SevenNet-0+D3(BJ) (machine-learned potential) gives Ag₂BaMgP₂O₈ (space group P3̄m1) an elastic stiffness constant C44 of 28.56 GPa, a ν (Hill average) of 0.343, a v_L (polycrystal) of 5.146 km s⁻¹, a polycrystalline shear wave velocity of 2.514 km s⁻¹ and a Θ_D (elastic) of 360.7 K.
rev-vdW-DF2 predicts that WSbF (space group P6̄m2) (under 1 GPa) has a unit-cell edge length a of 3.013 Å, a cell length c of 13.46 Å, a density of 10.19 g cm⁻³, a nearest-neighbor distance averaged over all atoms of 2.590 Å and an average Sb-site bond length (9 nearest neighbors) of 2.957 Å.
GGA-PBEsol gives ZrWC₂ (space group P6̄m2) (+2% (0001) biaxial strain) a density of states within about 0.2 eV of the Fermi energy of 0.640 states/eV per atom, a Fermi-surface average of v_F of 2.963 10⁵ m/s, an E_strain of 16.64 meV atom⁻¹ and an average in-plane normal stress (+ tensile, − compressive) of 11.18 GPa.
GFN1-xTB (tight binding) gives Ti5C2N3 (space group R-3m) (-3% biaxial strain in the (0001) plane) a mean atomic volume of 9.1 Å3/atom.
HSE06@PBE gives ordered CdS₀.₇₅Se₀.₂₅ (space group P3m1) a calculated energy gap of 1.64 eV.
PET-OMAD-S (machine-learned potential) gives ordered Cd₀.₅Zn₀.₅Te (space group R3m) a ΔH_f of -0.37 eV atom⁻¹.
PET-MAD-S 1.6 (machine-learned potential) gives fluorite ThO₂ (shear strain of +1.8% between the [001] and [110] directions) a lowest Γ-point phonon frequency excluding acoustic modes (imaginary reported as negative) of 262.8 cm⁻¹.
PBE+D3(BJ) predicts that NbMo₃S₈ (space group Pmm2) (uniaxially strained by +3% along [001]) has a density of states within about 0.4 eV of the Fermi energy of 0.236 states/eV per atom, an E_strain of 9.289 meV atom⁻¹ and a tension-positive uniaxial stress of 5.757 GPa.
GGA-PBEsol gives CdMnSeTe (space group Cm) (uniaxially strained by +1.5% along [100]) a longest Cd–X distance (X = first-shell neighbor) of 2.807 Å and an average strain perpendicular to the loading direction of -0.515 %.
GGA-PBE predicts that HfWTe₈ (space group P422) (remark: doubtful: it includes the strain energy of another functional's geometry) has a ΔH_f of -0.23 eV atom⁻¹.
GGA-PBEsol gives ordered W₀.₇₅Mo₀.₂₅Si₂ (space group C2/m) (-2.25% strain along [100], no Poisson relaxation) a nearest-neighbor distance averaged over all atoms of 2.570 Å, a smallest first-neighbour distance of tungsten of 2.574 Å and a longest W–X distance (X = first-shell neighbor) of 2.607 Å.
GGA-PBE predicts that WSiC₂ (space group P3m1) (+1.2% (101̄0) biaxial strain) has a cell length c of 11.28 Å, a density of 8.228 g cm⁻³, a nearest-neighbor distance averaged over all atoms of 1.956 Å, a smallest first-neighbour distance of tungsten of 2.038 Å, a longest W–X distance (X = first-shell neighbor) of 2.139 Å and an out-of-plane strain normal to (101̄0) of -0.767 %.
PBE+D3(BJ) gives HfPtS₄ (space group C2/m) a calculated energy gap of 0.43 eV.
r²SCAN predicts that LiCaCrF₆ (space group P3̄1c) (ferromagnetic (0001) sheets with alternating magnetization) has a calculated smallest direct gap of 3.708 eV.
SevenNet-l3i5 (machine-learned potential) predicts that rocksalt HfC (uniaxially strained by +1.5% along [001]) (remark: without LO-TO splitting) has a highest phonon wavenumber at q = 0 (without LO–TO splitting) of 322 cm⁻¹.
GGA-PBEsol predicts that NbMo₃N₄ (space group P6̄m2) (6% unlike-species pairs, P6̄m2 ordering) (remark: doubtful: it includes the strain energy of another functional's geometry) has an energy relative to the P3̄m1 ordering of -0.065 meV atom⁻¹.
PET-OMAD-S (machine-learned potential) predicts that ordered Na₀.₅Li₀.₅Ge (space group C2) has a lowest Γ-point phonon frequency excluding acoustic modes (imaginary reported as negative) of 35.77 cm⁻¹.
PBE+D3(BJ) gives ordered NiS₀.₅Te₀.₅ (space group R3m) (-2.4% (0001) biaxial strain) a unit-cell edge length a of 3.490 Å, a cell length c of 18.58 Å, a density of 7.042 g cm⁻³, a nearest-neighbor distance averaged over all atoms of 2.300 Å, a smallest first-neighbour distance of nickel of 2.148 Å and a longest Ni–X distance (X = first-shell neighbor) of 2.459 Å.
HSEsol gives an atomically thin sheet of GaS (in-plane ε_xx = ε_yy = +4.8%) a calculated smallest direct gap of 2.255 eV.
GGA-PBEsol predicts that Ni₆BSi₂ (space group P6̄2m) has a density of states within about 0.2 eV of the Fermi energy of 0.443 states/eV per atom.
GGA-PBEsol predicts that ordered Sn₀.₅Si₀.₅O₂ (space group Pmn2₁) has a calculated energy gap of 2.01 eV.
TPSS gives ordered AlTa₀.₅Nb₀.₅O₄ (space group P2) a calculated energy gap of 3.40 eV.
GGA-PBEsol predicts that InNbO4 (space group I-4m2) (at 15 GPa) has a mean atomic volume of 12.8 Å3/atom. When InNbO4 (P2/c) at ambient pressure is measured, the volume is 11.96 Å³/atom (diffraction).
GGA-PBE predicts that rock-salt NaBr (space group Fm-3m) (+3% uniaxial strain along [001]) has a calculated smallest direct gap of 4.012 eV. In the lab, unstrained NaBr (rock-salt, Fm-3m) shows a band gap of 7.5 eV (approximate).